Formula & Symmetry & System & Theory & Result & observed \\
\hline
GdFe2B2 & I4/mmm & - & DFT (r2SCAN) & K0 139 GPa & - \\
tetragonal FeMoO₄Cl & P4/nmm & - & DFT (PBE) & maximum local moment m_max 3.63 μB; μ_0M_s 0.00 T; E(lowest non-FM order) − E(FM) -27 meV per magnetic atom & - \\
orthorhombic Sr₂MnInO₅ & Ima2 & - & r²SCAN+U & E_f -2.5 eV atom⁻¹ & - \\
trigonal BiTeI & P3m1 & gap: HSE06, wavelength: 589, thickness: 500 & r²SCAN+D4 with independent particles and HSE06's gap, at 589 nm & refractive index n (λ = 589 nm) 4.31; Δn(589 nm) 0.710 & - \\
orthorhombic CrAsO₃ & Pnma & - & DFT (r2SCAN) & theoretical smallest direct gap 1.64 eV & - \\
hexagonal BaTiSe₃ & P6₃mc & - & HSEsol & magnetic moment 0.0 Bohr magnetons per atom & - \\
TiTc2Si & Fm-3m & - & DFT (r2SCAN) & atomic volume 14 Å^3/atom & - \\
cubic Tl₂TcI₆ & Fm-3m & - & hybrid DFT (HSE06) & theoretical smallest direct gap 1.46 eV & - \\
monoclinic Ca₂CoGaO₅ & C2 & - & DFT (r2SCAN) & magnetic moment 0.2 Bohr magnetons per atom & - \\
monoclinic Tl₃O(NO₂) & Pm & - & DFT (r2SCAN) & E_f -0.5 eV atom⁻¹ & - \\
cubic MgMnCoNi & F-43m & - & DFT (r2SCAN) & maximum local moment m_max 3.38 μB; μ_0M_s 1.09 T; absolute spin polarisation at the Fermi level 30 %; E(lowest non-FM order) − E(FM) 36 meV per magnetic atom & - \\
orthorhombic Na₂AuAs & Cmcm & - & DFT (r2SCAN) & density 5.88 g/cm3; E_compound − E_competing phases -78 meV per atom; E_coh per atom 2.70 eV atom⁻¹ & - \\
MgCoBeH5 & P4/nmm & no spin & DFT (r2SCAN) & E_f -0.1 eV atom⁻¹ & - \\
tetragonal Cs₂GeI₂Br₂ & I4/mmm & - & r²SCAN+rVV10 & E_f -1.3 eV atom⁻¹ & - \\
Cs2Cu2As2Se5 & C2 & - & the learned potential PET-MAD, at its own relaxed structure and not DFT's & V0 (MLIP-relaxed structure) 34.96 Å^3/atom; formation energy from a machine learning potential at its own optimized geometries -0.500 eV atom⁻¹; ΔE_MLIP vs. competing phases (all phases MLIP-relaxed) 114 meV per atom & - \\
tetragonal MnAlSi & P4/nmm & - & DFT (r2SCAN) & magnetic moment 0.7 Bohr magnetons per atom & - \\
tetragonal LiTaNi₂Sb₂ & I-42d & - & LAK & band gap calculated with the LAK functional 0.68 eV & - \\
TlCuCl2F & Cmme & - & r²SCAN+rVV10 & maximum local moment m_max 0.65 μB; μ_0M_s 0.00 T; E(lowest non-FM order) − E(FM) -84 meV per magnetic atom & - \\
C15 CaNi₂ & - & - & DFT (r2SCAN) & theoretical band gap Eg 0.0 eV & band gap 0 eV (a metal, no gap) \\
monoclinic Cs₂PtAs₂ & P2₁/c & - & DFT (r2SCAN) & atomic volume 33 Å^3/atom & - \\
tetragonal CuFeCl₄ & P-42c & - & r²SCAN+rVV10 & conduction-band-edge exchange splitting ΔEex 0.00 eV & - \\
hexagonal NbIrAl & P-62m & - & DFT (r2SCAN) & magnetic moment 0.0 Bohr magnetons per atom & - \\
RhPt4Al3 & Pbam & - & DFT (PBE) & atomic volume 15 Å^3/atom & - \\
PbMo2O7 & Cmc21 & - & DFT (r2SCAN) & atomic volume 13 Å^3/atom & - \\